First-principles data

When CsMgAgS₂ (Cmme, #67) is calculated with HSE06, the median energy of the optical transitions is 7.316 eV.
When the (100) CSi₇ surface (C2/m, #12) (7.5 Å thick layer) is calculated with MS-B86bl (remark: doubtful: it includes the strain energy of another functional's geometry), the surface energy is -0.20 J/m².
We ran r2SCAN on Zr(Ca) in Ba₂CaMg₃ (P4/mmm, #123) (doped with 25% zirconium) and found that its density of states within about 0.4 eV of the Fermi level is 0.925 states/eV per atom.
We ran PBEsol on Nb₂IrRh (P4/mmm, #123) and found that its bulk modulus is 262 GPa.
When Pb(Ni) in nickel(II) oxide (R-3m, #166) (1 out of 14) is calculated with HSE06, the calculated widest gap near the Fermi level is 2.876 eV, the calculated gap between filled and empty levels is 2.876 eV, the net spin moment of the cell is 2 μB and the largest spin moment on one atom is 1.712 μB. Experiment gives undoped NiO (R-3m) a band gap of 4.0 eV (powder, O K-edge x-ray emission and absorption).
When neutral V(O) (site 2 of 4) in InCu₃Ga₄O₈ (Pmm2, #25) (32-atom host supercell) is calculated with HSE06 (remark: doubtful: the moment doesn't fit the electron count, so bands are partly filled on this k-mesh), the calculated gap between filled and empty levels is 0.000 eV, the net spin moment of the cell is 1 μB and the largest spin moment on one atom is 0.088 μB.
When Cd₅Zn₅S₈Se₂ (Cm, #8) is calculated with r2SCAN, the lattice constant a is 28.94 Å, the lattice constant b is 3.988 Å and the lattice constant c is 8.034 Å.
When the (010) ordered PbS₀.₆Te₀.₄ surface (R-3m, #166) (4.3 Å thick layer) is calculated with r2SCAN, the ionization energy is 4.80 eV.